Calculated properties

[vdW-DF-cx] BiSbTe₃ [R3m, rhombohedral], free-standing 2D crystal, 2L (remark: doubtful): valence band maximum below the vacuum level = 4.89 eV
[DFT (PBEsol)] GaAlPSb [P3m1], (11-20) surface, 8.2 Å film: valence band maximum below the vacuum level = 5.07 eV
[LAK] MgSiO₃(100) surface [C2/m, monoclinic], 12.6 Å thick film: valence band maximum below the vacuum level = 8.12 eV
[DFT (PBEsol)] MgCdS2 [R3m], (11-20) surface, 6.1 Å film: valence band maximum below the vacuum level = 6.07 eV
[DFT (r2SCAN)] InAlN2 [Pna21], (010) surface, 6.6 Å film: valence band maximum below the vacuum level = 5.73 eV
[DFT (PBE)] ordered GeS₀.₅Te₀.₅(010) surface [Cm, monoclinic], 8.1 Å thick film: valence band maximum below the vacuum level = 4.94 eV
[PBE+D3(BJ)] ordered Mg₀.₅Zn₀.₅O(010) surface [Pmmn, orthorhombic], 8.5 Å thick film: valence band maximum below the vacuum level = 5.16 eV
[HSE03] GeSb₂Se₄ [R3m, rhombohedral], free-standing 2D crystal, 1-layer slab (remark: doubtful): valence band maximum below the vacuum level = 4.95 eV
[PBE+D3(BJ)] In2TeSe [R3m], sheet, 2 layers (remark: doubtful): valence band maximum below the vacuum level = 5.07 eV
[DFT (PBEsol)] GeBiSbTe₄, free-standing 2D crystal: valence band maximum below the vacuum level = 5.14 eV
[PBE+D3(BJ)] CsCl-type CsBr(110) surface [Pm3̄m, cubic], 9.0 Å thick film: valence band maximum below the vacuum level = 5.11 eV; vs experimental value: CsBr (Pm-3m): ionisation energy 7.29 eV (photoelectric threshold)
[PBEsol+D3(BJ)] ZnPS₃ [C2/m, monoclinic], free-standing 2D crystal, 2L: valence band maximum below the vacuum level = 6.01 eV
[DFT (PBE)] InGaPSb(112̄0) surface [P3m1, trigonal], 6.4 Å thick film: valence band maximum below the vacuum level = 4.89 eV
[DFT (PBEsol)] zincblende BN(110) surface, 8.9 Å thick film: valence band maximum below the vacuum level = 6.70 eV
[DFT (r2SCAN)] WS2 [P63/mmc], sheet, 1 layer: valence band maximum below the vacuum level = 5.90 eV; vs experimental value: WS2 (R3m): ionisation energy 5.74 eV (film, 1 layer)
[PBE+D3] ordered ZnS₀.₇₅Se₀.₂₅(112̄0) surface [P3m1, trigonal], 3.8 Å thick film: valence band maximum below the vacuum level = 6.18 eV